DFT results

Fe3C2 (I4/mmm), +1.5% isotropic strain within the (001) plane | PBE | average DOS within approximately ±0.2 eV of the Fermi level: 0.985 states/eV per atom | spin polarisation in the vicinity of the Fermi level: -44.64 % | largest atomic spin magnetic moment: 2.096 μ_B | mean biaxial stress (tension positive): 6.594 GPa
Hf4ZrN5 (R-3m), at 15 GPa | PW91 | average DOS within approximately ±0.2 eV of the Fermi level: 0.311 states/eV per atom
VGe2Sb (R3m) | PBEsol | average DOS within approximately ±0.2 eV of the Fermi level: 0.751 states/eV per atom | Fermi velocity averaged over the Fermi surface: 2.506 10⁵ m/s
La2CoTiO6 (P4/mmm) | RPBE | average DOS within approximately ±0.2 eV of the Fermi level: 0.133 states/eV per atom | spin polarisation in the vicinity of the Fermi level: 27.48 %
CaBi2Pb (P4/mmm), lattice parameters set to LaBi2Pb values | BLYP | average DOS within approximately ±0.2 eV of the Fermi level: 0.638 states/eV per atom | Fermi velocity averaged over the Fermi surface: 6.229 10⁵ m/s
CoPt (P63/mmc) | r²SCAN | average DOS within approximately ±0.2 eV of the Fermi level: 0.906 states/eV per atom | Fermi velocity averaged over the Fermi surface: 4.053 10⁵ m/s | spin polarisation in the vicinity of the Fermi level: -65.70 % | largest atomic spin magnetic moment: 2.079 μ_B; vs experimental value: CoPt (P4/mmm): ordered moment = 1.7 μB (for Co, on a powder)
CuSnO2 (P4mm), +4.5% uniaxial deformation along [001], cell otherwise fixed | PBE+D3(BJ) | average DOS within approximately ±0.2 eV of the Fermi level: 0.448 states/eV per atom | Fermi velocity averaged over the Fermi surface: 3.155 10⁵ m/s | σ (uniaxial, tension positive): 0.626 GPa
ordered Si0.5Ge0.4Sn0.1 (R3m), +1.6% biaxial (0001) strain at constant perpendicular cell length | rev-vdW-DF2 | average DOS within approximately ±0.2 eV of the Fermi level: 0.053 states/eV per atom
YIn3 (Fm-3m), under 3 GPa pressure | optB88-vdW | average DOS within approximately ±0.2 eV of the Fermi level: 0.701 states/eV per atom | Fermi velocity averaged over the Fermi surface: 7.003 10⁵ m/s
La2Ag4AlGa (R-3m) | PBE | average DOS within approximately ±0.2 eV of the Fermi level: 0.400 states/eV per atom
ordered AlP0.5Sb0.5 (Cm) | LDA | average DOS within approximately ±0.2 eV of the Fermi level: 0.356 states/eV per atom
ScTaSe2Te2 (P3m1) | LDA | average DOS within approximately ±0.2 eV of the Fermi level: 0.662 states/eV per atom
YHF (F-43m), under 8 GPa pressure | LDA | average DOS within approximately ±0.2 eV of the Fermi level: 0.360 states/eV per atom | Fermi velocity averaged over the Fermi surface: 4.870 10⁵ m/s
YbReMnSb2 (P3m1), under 2 GPa pressure | PBE (remark: 4f moments left out) | average DOS within approximately ±0.2 eV of the Fermi level: 0.451 states/eV per atom | spin polarisation in the vicinity of the Fermi level: 49.09 % | largest atomic spin magnetic moment: 2.479 μ_B
rock-salt SnSb, +1% uniaxial strain parallel to [111] | optB86b-vdW (remark: doubtful: the k-mesh, or the interpolation on it, may be too coarse) | average DOS within approximately ±0.2 eV of the Fermi level: 0.479 states/eV per atom | Fermi velocity averaged over the Fermi surface: 13.02 10⁵ m/s
TiVSi4 (F222), +2% biaxial strain in the (100) plane, other dimensions held | PBEsol | average DOS within approximately ±0.2 eV of the Fermi level: 0.362 states/eV per atom | E(ε) − E(0): 13.76 meV per atom | mean biaxial stress (tension positive): 7.889 GPa
VPtNi (C2/c), -1.2% biaxial strain in the (001) plane | PBEsol | average DOS within approximately ±0.2 eV of the Fermi level: 0.775 states/eV per atom | E(ε) − E(0): 6.441 meV per atom | mean biaxial stress (tension positive): -6.780 GPa
Ba2TiNbO6 (P4/mmm), +2% biaxial strain in the (001) plane, other dimensions held | PBE | average DOS within approximately ±0.2 eV of the Fermi level: 0.232 states/eV per atom | E(ε) − E(0): 12.23 meV per atom | mean biaxial stress (tension positive): 7.079 GPa
ZrCl3 (P63/mcm), +2% biaxial (11-20) strain at constant perpendicular cell length | PBEsol (remark: doubtful) | average DOS within approximately ±0.2 eV of the Fermi level: 0.426 states/eV per atom
Ag5CuGaSn (Pmm2) | revPBE | average DOS within approximately ±0.2 eV of the Fermi level: 0.277 states/eV per atom
ordered Ga0.5In0.5P (C2/m) | PBEsol | average DOS within approximately ±0.2 eV of the Fermi level: 0.568 states/eV per atom | Fermi velocity averaged over the Fermi surface: 6.647 10⁵ m/s
TiVO4 (Cmmm) | r²SCAN | average DOS within approximately ±0.2 eV of the Fermi level: 0.445 states/eV per atom | spin polarisation in the vicinity of the Fermi level: 100 % | largest atomic spin magnetic moment: 0.889 μ_B
VTaC2 (R-3m) | PBEsol | average DOS within approximately ±0.2 eV of the Fermi level: 0.400 states/eV per atom | Fermi velocity averaged over the Fermi surface: 5.008 10⁵ m/s
beta-WB (Cmcm) | PBE | average DOS within approximately ±0.2 eV of the Fermi level: 0.403 states/eV per atom | Fermi velocity averaged over the Fermi surface: 6.623 10⁵ m/s